Computed values

| Compound | Space group | Case | expt. | Theory | Remark | Result |
|---|---|---|---|---|---|---|
| AlScN₂ | P4/mmm | +2% [100] uniaxial strain | - | RPBE | - | atomic volume 11 Å³ per atom |
| RuSnBa₂O₆ | Fm-3m | - | - | DFT-PBE | - | mass per unit volume 7.020 g/cm^3; mean nearest-neighbour distance 2.212 Å; unit-cell parameter a 8.236 Å; mean bond length between the Sn site and its 6 nearest neighbours 2.089 Å |
| In4AlP5 | Imm2 | - | - | rVV10 | - | effective mass of electrons 0.06 m0 |
| V₆PN₂ | P-31m | - | - | MACE-MPA-0 (machine-learned potential) | - | Voigt–Reuss–Hill shear modulus 62.12 GPa; Young's modulus (Voigt–Reuss–Hill average) 169.0 GPa; elastic tensor component C11 264.5 GPa; elastic tensor component C12 152.0 GPa; elastic tensor component C13 171.1 GPa; elastic tensor component C33 306.7 GPa |
| Al3NAs2 | Imm2 | - | - | revPBE | - | formation energy per atom -0.6 eV atom⁻¹ |
| ZnHg₇Se₃Te₅ | R3m | (0001) biaxial strain, ε = +1.5% | - | DFT-PBEsol | - | lattice strain Δd/d0 of the (0001) planes -1.199 % |
| β-Ge₃N₄ | - | - | - | PBE+D3 | doubtful: it includes the strain energy of another functional's geometry | ΔE relative to P31c 2.44 meV per atom |
| Ga₄Na | I4/mmm | (001) biaxial strain, ε = -1.2% | unstrained Ga4Na (I4/mmm): volume = 19.96 Å³/atom (diffraction) | DFT-r2SCAN | - | atomic volume 19 Å³ per atom |
| CuY₂KS₄ | Cmcm | (001) biaxial strain, ε = -0.5% | - | DFT-PBE | doubtful: the differences between the cells may be largely numerical noise or rounding | effective mass of electrons 0.69 m0 |
| Pb₂SSe | P4/mmm | under uniaxial strain of +3% in the [001] direction, other dimensions fixed | - | TPSS | without LO-TO splitting | highest-frequency Γ mode without LO–TO splitting 84 cm^-1 |
| SnTlIn₂Ti₁₂ | P-6m2 | +2.25% [0001] uniaxial strain | - | r²SCAN+SOC | - | D(E) averaged from about 0.4 eV below to about 0.4 eV above EF 1.065 states/eV per atom |
| LaNaO₂ | I4₁/amd | - | - | HSEsol | - | calculated minimum direct band gap 4.448 eV |